First-principles data

## PtSn₂Se₆ [P3̄m1]
rev-vdW-DF2 results
Hill shear modulus: 19.67 GPa
E_Hill: 50.51 GPa
elastic stiffness coefficient c11: 115.7 GPa
elastic stiffness coefficient c12: 39.69 GPa
elastic stiffness coefficient c13: 24.87 GPa
elastic stiffness coefficient c33: 29.40 GPa

## GaSnBO₄ [Pnma]
MACE-MPA-0 (machine-learned potential) results
Hill shear modulus: 38.71 GPa
E_Hill: 98.18 GPa
Poisson's ratio (Hill): 0.268
polycrystalline P-wave velocity: 4.978 km/s
shear sound speed (polycrystalline): 2.803 km/s
Debye temperature from elastic constants: 398.2 K

## Cr₂PbO₅ [P2₁/m]
CHGNet 0.3.0 (machine-learned potential) results
remark: not the ground state
Hill shear modulus: 18.70 GPa
E_Hill: 48.03 GPa
Poisson's ratio (Hill): 0.284
polycrystalline P-wave velocity: 3.284 km/s
shear sound speed (polycrystalline): 1.804 km/s
Debye temperature from elastic constants: 247.7 K

## CuZrMg [P4/nmm]
PET-OMat-S (machine-learned potential) results
Hill shear modulus: 38.17 GPa
E_Hill: 95.94 GPa
elastic stiffness coefficient c11: 116.3 GPa
elastic stiffness coefficient c12: 38.96 GPa
elastic stiffness coefficient c13: 46.46 GPa
elastic stiffness coefficient c33: 95.94 GPa

## Ni3Al [Cmmm]
EAM (force field) results
Hill shear modulus: 84.31 GPa
E_Hill: 221.8 GPa
total-energy difference E − E_Pm3̄m: 69.54 meV atom⁻¹
Poisson's ratio (Hill): 0.316
polycrystalline P-wave velocity: 6.406 km/s
shear sound speed (polycrystalline): 3.325 km/s
experimental value: Ni3Al (Pm-3m): Young's modulus 200 GPa; Ni3Al (cubic L12, Pm-3m): Poisson's ratio 0.305 (ceramic, 300 K); Ni3Al (γ', Pm-3m): shear modulus 77 GPa (polycrystalline average)

## Cd8S5Se2Te [P3m1]
PET-OMat-S (machine-learned potential) results
Hill shear modulus: 14.91 GPa
E_Hill: 40.50 GPa
elastic stiffness coefficient c11: 69.43 GPa
elastic stiffness coefficient c12: 38.95 GPa
elastic stiffness coefficient c13: 32.81 GPa
elastic stiffness coefficient c33: 80.67 GPa

## cubic MgKCl₃
SevenNet-l3i5 (machine-learned potential) results
Hill shear modulus: 16.78 GPa
E_Hill: 42.67 GPa
elastic stiffness coefficient c11: 53.44 GPa
elastic stiffness coefficient c12: 20.03 GPa
elastic stiffness coefficient c44: 16.82 GPa
Poisson's ratio (Hill): 0.272

## Cd₂SnGeBi₄ [Ama2]
MACE-MPA-0 (machine-learned potential) results
Hill shear modulus: 4.76 GPa
E_Hill: 13.58 GPa
Poisson's ratio (Hill): 0.428
polycrystalline P-wave velocity: 2.340 km/s
shear sound speed (polycrystalline): 0.831 km/s
Debye temperature from elastic constants: 83.81 K

## TiCu2Al5 [I4/mmm]
MACE-MPA-0 (machine-learned potential) results
Hill shear modulus: 62.32 GPa
E_Hill: 159.4 GPa
elastic stiffness coefficient c11: 191.4 GPa
elastic stiffness coefficient c12: 77.03 GPa
elastic stiffness coefficient c13: 93.78 GPa
elastic stiffness coefficient c33: 171.2 GPa

## Ni2Ti3O8 [C2/m]
SevenNet-l3i5 (machine-learned potential) results
Hill shear modulus: 58.38 GPa
E_Hill: 151.4 GPa
Poisson's ratio (Hill): 0.296
polycrystalline P-wave velocity: 6.665 km/s
shear sound speed (polycrystalline): 3.584 km/s
Debye temperature from elastic constants: 536.8 K

## Cu₂SrO₄ [I4₁/a]
SevenNet-0 (machine-learned potential) results
Hill shear modulus: 34.35 GPa
E_Hill: 93.06 GPa
elastic stiffness coefficient c11: 135.7 GPa
elastic stiffness coefficient c12: 68.18 GPa
elastic stiffness coefficient c13: 87.84 GPa
elastic stiffness coefficient c33: 255.5 GPa

## AuSc₂ [I4/mmm]
PET-OMat-S (machine-learned potential) results
Hill shear modulus: 25.19 GPa
E_Hill: 67.49 GPa
elastic stiffness coefficient c11: 110.3 GPa
elastic stiffness coefficient c12: 53.09 GPa
elastic stiffness coefficient c13: 64.93 GPa
elastic stiffness coefficient c33: 68.09 GPa